First-principles data

At the DFT-PBE level, Bi₄Ni₃Th₃ (I4̄3d) (without spin polarization) shows a volume of 23.8 Å3/atom.

According to DFT-r2SCAN, Cu₄LaP₃ (P4/nmm) has a volume of 15.4 Å3/atom. In the lab, Cu4LaP3 (P4/nmm) shows a volume of 15.40 Å³/atom (90 K, diffraction).

At the DD-RSH-CAM with spin-orbit coupling level, KTl3Cl4 (Im-3m) shows a theoretical DD-RSH-CAM E_g(min. direct) − E_g(fundamental) of 0.00 eV.

According to r2SCAN+rVV10, CeMgF6 (R-3) has an E_form of -3.90 eV/atom.

At the DFT (LDA) level, NiBO₃ (R3̄) (compare: mixture) shows a V_0 (LDA) of 7.80 Å3/atom, a LDA formation energy of -1.801 eV/atom and a LDA max. site moment of 1.01 μ_B.

At the DFT-HSE06 level, Pt₃Mg₂Tl₂Se₆ (R3̄m) shows a theoretical direct gap E_g^dir of 1.81 eV.

At the DFT-r2SCAN level, CuMn3Ge4O12 (Immm) shows a net magnetization of 0.20 Bohr magnetons per atom.

At the r2SCAN with independent particles and HSE06's gap, at 589 nm level, BiLiCs₂F₆ (Fm3̄m) (gap: HSE06, wavelength: 589, thickness: 500) shows a refractive index n at 589 nm (below the direct band gap) of 1.65 and a birefringence at 589 nm (if below the direct band gap) of 0.000.

At the r2SCAN+rVV10 level, MgHfN2 (I41/amd) shows a net magnetization of 0.00 Bohr magnetons per atom.

According to PBEsol against the same mixture, Ir₃LaB₂ (P6/mmm) (compare: mixture) has an energy above the competing phase assemblage at the GGA-PBEsol level of 14 meV/atom.

According to r2SCAN+rVV10, Ba₂RaBr₆ (P6̄2m) has an E_form of -2.53 eV/atom.

According to r2SCAN+rVV10, Rb₅I₃BrCl (Imm2) has a volume of 44.1 Å3/atom.

At the DFT-HSE06 level, ReNaO₄ (Cmcm) shows a theoretical direct gap E_g^dir of 5.91 eV.

According to DFT-r2SCAN, UIrPtSi2 (P4/nmm) has an E_form of -1.00 eV/atom.

According to DFT-r2SCAN, Ti5NbAl3 (P63/mmc) has a mass density of 4.61 g/cm^3, a signed distance to the hull of all other phases (positive above) of 3 meV/atom, an E_coh per atom of 4.87 eV/atom and a density of states at the Fermi energy of 0.72 per eV per atom.

At the DFT-r2SCAN level, CaPt3B (P4mm) shows a net magnetization of 0.00 Bohr magnetons per atom.

At the r2SCAN+U+rVV10 level, MnCsI₃ (P6₃/mmc) shows an E_form of -1.26 eV/atom.

At the DFT-PBE level, NbSe₂Br₂ (P1̄) shows a net magnetization of 0.00 Bohr magnetons per atom.

According to DFT-r2SCAN, Ti2Co4HgSn (R-3m) has a mass density of 9.65 g/cm^3, an E_coh per atom of 4.19 eV/atom and a density of states at the Fermi energy of 0.365 per eV per atom.

At the DFT-PBE level, Ni₂Mg₃Sb (Fmm2) shows a net magnetization of 0.00 Bohr magnetons per atom.

According to r2SCAN+rVV10, Ba2Ca2P2Te (R-3m) has an E_form of -1.57 eV/atom.

According to r2SCAN+rVV10, Ga₂I₃ (P2₁/c) has an E_form of -0.44 eV/atom.

At the DFT-r2SCAN level, GaCuSe₂ (Pna2₁) shows an E_form of -0.57 eV/atom. Measurements on GaCuSe2 (I-42d) find a formation enthalpy of -0.8203 eV/atom.

According to DFT-r2SCAN, Lu4Sc2Ru2Al (Immm) has an E_form of -0.38 eV/atom.